Q: What does rev-vdW-DF2 give for NbSnS2Se2 (P-3m1)?
A: The atomic volume is 22.2 A^3/atom.

Task: estimate the r2SCAN+D3(BJ) result for C7H8N4Te (P2_1).
Answer: atomic volume 11.0 A^3/atom

Task: estimate the HISS result for Pt2Mo-type VNi2 (ε_biax = +3.6% in the (001) plane).
Answer: atomic volume 11.4 A^3/atom
In experiments on unstrained VNi2 (Immm), the volume is 11.57 Å³/atom (diffraction).

Q: What does GGA-PBEsol give for Na6CdSn2 (C2/m) (at 2 GPa)?
A: The atomic volume is 25.8 A^3/atom.